Compound, Symmetry, Case, measured, Theory, Remark, Result
2H-WSe2, P63/mmc, -, smallest direct gap 1.62 eV (spectroscopic ellipsometry), GW (G0W0@PBE), doubtful, calculated smallest valence-to-conduction band gap at the same k-point 2.036 eV
trigonal ZnIn6SnN8, P3m1, -, -, LDA, doubtful: it includes the strain energy of another functional's geometry, ΔEf -0.31 eV per atom
vanadium(III) oxybromide, -, "2D sheet, -0.75% biaxial strain in its plane", -, HSE06, -, calculated bandgap 2.39 eV
trigonal MgCo5O6, P3m1, at 8 GPa, -, PBE, -, largest local magnetic moment (spin contribution) 2.500 μB
orthorhombic KScPb2O6, Amm2, at 8 GPa, -, PET-OMat-S (machine-learned potential), -, cell volume per atom 14.7 Å³ per atom
rhombohedral Ga2TeSe, R3m, -, "GaTe0.5Se0.5 (alloy, monoclinic, C2/m): band gap 1.8 eV (nanostructure, photoluminescence)", PBE0@PBE, "doubtful: the step to a band edge, which was taken from another method's bands, may not hold here", calculated smallest valence-to-conduction band gap at the same k-point 1.101 eV
cubic ReZn, Pm-3m, -, -, PBEsol, -, cell volume per atom 13.5 Å³ per atom
orthorhombic CdSi4, Fmmm, -, -, PET-MAD-S 1.6 (machine-learned potential), -, cell volume per atom 18.8 Å³ per atom
cubic zirconium nitride, -, "+2.4% biaxial strain in the (001) plane, other dimensions held", -, PBEsol, -, lowest q = 0 optical phonon frequency ν_opt (minus sign if imaginary) 434.6 cm^-1
hexagonal RhCu, P-6m2, -, -, PET-OMat-S (machine-learned potential), without LO-TO splitting, maximum zone-center phonon frequency (no LO-TO splitting) 247 cm^-1
monoclinic Ag2BaSnS4, C2/m, -, Ag2BaSnS4 (I222): volume 24.78 Å³/atom (diffraction), PBEsol, -, cell volume per atom 22.1 Å³ per atom
ZrSnSe4, -, "sheet, on the lattice of ZrTiSe4", -, PBEsol, -, E_vac − EF 5.39 eV
monoclinic GeSi2N4, Pm, -1% biaxial strain in the (100) plane, -, GFN1-xTB (tight binding), doubtful, electron band mass 1.24 m₀
orthorhombic MgLi2P, Pnma, -, -, PBEsol, -, cell volume per atom 16.5 Å³ per atom
trigonal AlSn, P3m1, -, -, WC+SOC, -, mean density of states in a window of roughly ±0.2 eV centred on EF 0.506 states/eV per atom
orthorhombic TaTi3Si3Ge, Pmm2, +1.2% biaxial strain in the (001) plane, -, PBEsol, -, longest Si bond length in the first coordination shell 2.961 Å; εzz (z normal to the (001) plane) -1.201 %
tetragonal PbSrHf2O6, P4mm, on the lattice of PbSrTi2O6, -, PBE, -, mean distance to the closest neighbouring atom 2.100 Å; mean distance between the hafnium site and the 5 closest atoms 1.976 Å
cubic BaSrHfZrO6, F-43m, "+2% biaxial strain in the (001) plane, other dimensions held", -, r²SCAN, -, "ΔE vs. the undeformed cell 13.78 meV atom⁻¹; average in-plane normal stress (+ tensile, − compressive) 7.635 GPa"
orthorhombic Re5FeSn2, Amm2, at 15 GPa, -, PBEsol, -, net spin moment 0.20 Bohr magnetons per atom
tetragonal AgPbAs, P42/mmc, -, -, LDA, -, mean density of states in a window of roughly ±0.2 eV centred on EF 0.253 states/eV per atom
ScSbSeTe2, -, "2D sheet, on the lattice of AsSbSeTe2", -, rSCAN, -, ionisation energy 5.46 eV
trigonal Cd6SeTe5, P3m1, -, -, HSE06@PBE, -, calculated smallest valence-to-conduction band gap at the same k-point 1.161 eV
CdGeSe2, I4/mcm, -, -, rev-vdW-DF2, -, ΔEf -0.10 eV per atom
MgHfO3, P4mm, on the lattice of MgTiO3, -, r²SCAN, doubtful, hole effective mass mh* harmonically averaged over directions 1.459 m₀
trigonal Fe8PtNi3, P-3m1, -, -, SevenNet-0 (machine-learned potential), -, cell volume per atom 11.9 Å³ per atom
MoReS2Te2, P3m1, -3% biaxial strain in the (0001) plane, -, PBE+D3(BJ), -, unit-cell edge length a 3.185 Å; lattice parameter c 13.13 Å; density 8.654 g/cc; mean distance to the closest neighbouring atom 2.496 Å; shortest S–neighbor distance in the first coordination shell 2.352 Å; longest S bond length in the first coordination shell 2.386 Å
MnBi2Te4, -, "2D sheet, +6% biaxial strain in its plane", -, PBE, -, net spin moment 0.71 Bohr magnetons per atom
InGa2AlO6, R3, -, -, PBE0@PBE, -, calculated bandgap 5.05 eV
tetragonal Cs2LiInI6, P4/mmm, -, -, PET-MAD-S 1.6 (machine-learned potential), -, cell volume per atom 42.7 Å³ per atom
monoclinic In3Cu5O4, Cm, -3% biaxial strain in the (010) plane, -, PBEsol, -, unit-cell edge length a 5.731 Å; unit-cell edge length b 6.439 Å; lattice parameter c 9.933 Å; density 6.580 g/cc; mean distance to the closest neighbouring atom 1.912 Å; shortest O–neighbor distance in the first coordination shell 1.776 Å
CaF2-type PtGa2, -, -, -, PBE, -, ΔEf -0.57 eV per atom
AgBiO2, P21/m, -, -, LDA, -, ΔEf -1.02 eV per atom